tetragonal RuCo2PdSi8 (space group P4/mmm, #123) (at 8 GPa) was studied in GGA-PBEsol, where its calculated E_g equals 0.00 eV.
orthorhombic CsCu2Br3 (space group Cmcm, #63) (at 1 GPa) was studied in GLLB-SC, where its calculated E_g equals 3.61 eV. Measurements on CsCu2Br3 (Cmcm) at ambient pressure find an optical gap of 3.89 eV (powder, photoluminescence excitation peak at room temperature).
cubic Bi2TiCoO6 (space group Fm-3m, #225) was studied in HSE06 hybrid DFT (remark: doubtful: the run may have ended in a false, metastable or unconverged electronic or spin state), where its calculated E_g equals 0.00 eV.
Within GGA-PBE, rhombohedral ordered Cd0.5Hg0.5S (space group R3m, #160) (+2.4% equibiaxial strain in (0001)) (remark: doubtful: the gap is so narrow that the bands may be crossed or inverted) is found to have a calculated E_g of 0.07 eV.
trigonal ordered AlSe0.75S0.25 (space group P3m1, #156) (in the Ga4Se3S lattice) was studied in DFT-LDA, where its calculated E_g equals 0.84 eV.
monoclinic AgCuCr2O4 (space group C2/m, #12) was studied in WC+U, where its calculated E_g equals 1.67 eV.
SbSBr (space group Pnma) (+0.75% biaxial strain in the (001) plane) was studied in HSE06@PBE, where its calculated E_g equals 2.28 eV. Experiment gives unstrained SbSBr (Pnma) a band gap of 2.2 eV (single crystal, photoconductivity spectrum).
Within HSE06 hybrid DFT, Re4SSeTe6 (space group P3m1) is found to have a calculated E_g of 0.00 eV.